{"compound": "BaSbO₃", "space_group": "Pm-3m, No. 221", "system": "at 2 GPa", "method": "PET-OMAD-S (machine-learned potential)", "volume [Å³ per atom]": 14.8}
{"compound": "B4PAsSb2", "space_group": "Amm2", "system": "at 1 GPa", "method": "r²SCAN", "volume [Å³ per atom]": 15.1}
{"compound": "chalcopyrite CdSiAs2", "space_group": "I-42d", "method": "PBEsol", "volume [Å³ per atom]": 23.7}
{"compound": "BiHg₃I₃", "space_group": "Pm, No. 6", "system": "uniaxially strained by -1.5% along [010]", "method": "r²SCAN", "volume [Å³ per atom]": 40.7}
{"compound": "Mo₈W₂Nb", "space_group": "C2/m, No. 12", "system": "biaxially strained by -2.4% in the (010) plane", "method": "HSE06", "volume [Å³ per atom]": 15.2}
{"compound": "Cu6Ge", "space_group": "R-3m", "system": "at 6 GPa", "method": "r²SCAN", "volume [Å³ per atom]": 11.6}
{"compound": "ZnRu₃Hf₈", "space_group": "P4/mmm, No. 123", "method": "BEEF-vdW", "volume [Å³ per atom]": 19.0}
{"compound": "ZnNiY₂", "space_group": "P4/mmm, No. 123", "method": "AM05", "volume [Å³ per atom]": 20.2}
{"compound": "ZrPbO₃", "space_group": "I4/m, No. 87", "system": "at 5 GPa", "experiment": "ZrPbO3 (Pbam) at ambient pressure: volume = 14.27 Å³/atom (100 K, diffraction)", "method": "PET-MAD-S 1.6 (machine-learned potential)", "volume [Å³ per atom]": 15.4}
{"compound": "Yb2O2Te", "space_group": "P-3m1", "system": "at 3 GPa", "method": "N12-SX", "volume [Å³ per atom]": 17.4}
{"compound": "CdNaSi", "space_group": "P4/nmm, No. 129", "method": "LDA", "volume [Å³ per atom]": 21.6}
{"compound": "FeAl", "space_group": "Pm-3m", "system": "-0.8% biaxial strain in the (111) plane", "experiment": "unstrained FeAl (Pm-3m): volume = 12.32 Å³/atom (diffraction)", "method": "PBEsol", "volume [Å³ per atom]": 11.4}